α-PbO2-type germanium(IV) oxide, (001)-plane biaxial strain: +0.75% by DFT-r2SCAN => longest distance from O to its first shell of neighbours 1.950 Å, strain normal to the (001) plane -0.513 %
B3Al2N3P2 (space group R3m) by DFT-HSE06 => density of states within about 0.2 eV of the Fermi level 0.086 states/eV per atom
cubic monocalcium silicate perovskite, (110)-plane biaxial strain: +1.5% by DFT-r2SCAN => volume 9.3 Å³/atom; vs expt.: unstrained CaSiO3 (P-1): volume 12.18 Å³/atom (diffraction)
V₂Mo₄C₃ (space group P31m, No. 157) by mBEEF => calculated band gap 0.00 eV
AgAlSeS (space group Cc) by DFT-PBEsol => mean electronic relative permittivity 6.747, long-wavelength refractive index (mean over directions) 2.598
Ag₂Y₃ (space group Cmmm, No. 65) by DFT-PBEsol => density of states within about 0.2 eV of the Fermi level 0.945 states/eV per atom, shear modulus (Hill average) 23.92 GPa, Young's modulus (Hill average) 63.02 GPa, Drude plasma energy (mean over directions) 2.612 eV, resistivity times mean free path, ρλ (mean over directions) 22.08 10⁻¹⁶ Ω m², Poisson's ratio (Hill average) 0.317
AlGa₂B₃N₂P₄ (space group Cm, No. 8), +1.5% (001) biaxial strain, out-of-plane dimension fixed by DFT-PBEsol => lowest optical phonon at the zone centre (negative if imaginary) 88.40 cm⁻¹
In₂Mg₂S₂Se₃ (space group P3̄m1, No. 164) by HSE06+D3 => density 4.382 g/cm³, mean distance to the nearest neighbour 2.518 Å, lattice constant a 3.953 Å, lattice constant c 16.22 Å, mean distance from the In site to its 4 nearest neighbours 2.550 Å
NaO₂Cl (space group Cmcm, No. 63) by DFT-r2SCAN => formation energy -0.68 eV/atom; vs expt.: NaO2Cl (C2/c): formation enthalpy -72.65 kcal/mol (298 K)
ZnPbO3 (space group R-3) by DFT-HSE06 => calculated smallest direct gap 1.394 eV
NiSi (space group P63/mmc) by DFT-r2SCAN => volume 12.5 Å³/atom; vs expt.: NiSi (Pnma): volume 12.10 Å³/atom (diffraction)
Na₂KPO₃S (space group Cm, No. 8) by AFQMC => cohesive energy 4.325 eV/atom